DFT results

L12 Pt$_{3}$Fe, at a pressure of 2.5 GPa by MEAM (force field) (remark: not the ground state) → volume 14 Å³ per atom [experiment: Pt3Fe (Pm-3m) at ambient pressure: volume = 14.42 Å³/atom (diffraction)]
ordered Hg$_{0.6}$Zn$_{0.4}$Te (R$\bar{3}$m, #166) by DFT-PBEsol → volume 25 Å³ per atom
Sn$_{2}$Zn$_{2}$SiO$_{8}$ (C2/m, #12) by PBEsol+D3(BJ) → volume 12 Å³ per atom
SiAs (Pnnm, #58), at a pressure of 8 GPa by DFT (LDA) → volume 18 Å³ per atom
zinc-blende AlAs (F$\bar{4}$3m, #216) by DFT-PBEsol → volume 23 Å³ per atom [experiment: volume = 22.67 Å³/atom (diffraction)]
Zr6SiSb2 (P-62m) by r2SCAN+D3(BJ)+SOC → volume 21 Å³ per atom
layered perovskite RuSr$_{2}$O$_{4}$ (I4/mmm, #139), at a pressure of 10 GPa by DFT-PBEsol → volume 13 Å³ per atom [experiment: RuSr2O4 (I4/mmm) at ambient pressure: volume = 13.75 Å³/atom (diffraction)]
Sr2ScNbO6 (C2/m) by MACE-MPA-0 (machine-learned potential) → volume 14 Å³ per atom
Pb$_{4}$MgS$_{3}$Se$_{2}$ (R3m, #160) by DFT-PBEsol → volume 32 Å³ per atom
Ni6Al5Pb (Cmmm) by r2SCAN+rVV10 → volume 13 Å³ per atom
Li$_{3}$SeH (Pm$\bar{3}$m, #221), biaxially strained by -0.5% in the (111) plane by DFT (r2SCAN) → volume 12 Å³ per atom
Sr2TeSe2 (I4/mmm), at 2 GPa by AM05 → volume 29 Å³ per atom
Ge5SSe3Te (R3m), at 2 GPa by SevenNet-l3i5 (machine-learned potential) → volume 23 Å³ per atom
Ti3Ru2Ir (I4/mmm), I4/mmm order with 67% unlike pairs by PET-MAD-S 1.6 (machine-learned potential) → volume 15 Å³ per atom
InAg$_{2}$SbSe$_{4}$ (I$\bar{4}$m2, #119) by DFT-PBEsol → volume 22 Å³ per atom
C6N6O3 (P21) by rVV10 → volume 13 Å³ per atom
CdI2-type NiO$_{2}$, uniaxial strain ε = -1.5% along [0001] by optB86b-vdW (remark: doubtful: it relaxed to a cell whose proportions differ from the given one's by over 8%) → volume 10 Å³ per atom
NbHfF$_{6}$ (I4/mmm, #139) by AM05 → volume 18 Å³ per atom
Y3Ru4Sb (R-3m) by SevenNet-0 (machine-learned potential) → volume 19 Å³ per atom
Ga$_{2}$Pt$_{4}$TaSc (P$\bar{6}$m2, #187) by DFT-PBEsol → volume 16 Å³ per atom
In$_{2}$Sc$_{2}$Al$_{3}$N$_{7}$ (I4/mmm, #139), biaxially strained by -1.5% in the (001) plane by PET-OMAD-S (machine-learned potential) → volume 10 Å³ per atom
rock-salt HfN, uniaxial strain ε = +1.2% along [111] by DFT (r2SCAN) → volume 12 Å³ per atom [experiment: unstrained HfN (Fm-3m): volume = 11.53 Å³/atom (diffraction)]
CuOsSc$_{2}$ (P4/mmm, #123) by DFT-PBEsol → volume 16 Å³ per atom
MoSnS$_{2}$Se$_{2}$ (Pm, #6), at a pressure of 2 GPa by r2SCAN+rVV10 → volume 22 Å³ per atom
C$_{8}$H$_{6}$O$_{2}$ (P2$_{1}$/c, #14) by HSE06+D3 → volume 10 Å³ per atom
La3Cd2Sn4 (C2/m) by PET-OMAD-S (machine-learned potential) → volume 28 Å³ per atom
Co$_{2}$Cr (Cmcm, #63) by r2SCAN+rVV10 → volume 10 Å³ per atom
In$_{2}$PtPdZr$_{2}$Mg$_{2}$ (P$\bar{4}$m2, #115) by SCAN+rVV10 → volume 19 Å³ per atom
AgInTe2 (I-42d) by DFT (r2SCAN) → volume 34 Å³ per atom [experiment: volume = 33.02 Å³/atom (diffraction)]
ZrHfSi$_{2}$C$_{4}$ (P3m1, #156), biaxially strained by +1.5% in the (0001) plane by DFT (r2SCAN) → volume 13 Å³ per atom
CdErCsTe$_{3}$ (Cmcm, #63), uniaxial strain ε = +1.5% along [001] by DFT-PBEsol → volume 36 Å³ per atom [experiment: unstrained CdErCsTe3 (Cmcm): volume = 36.59 Å³/atom (293 K, diffraction)]
PbAg$_{2}$SiSe$_{2}$Te$_{2}$ (C2, #5) by DFT (r2SCAN) → volume 28 Å³ per atom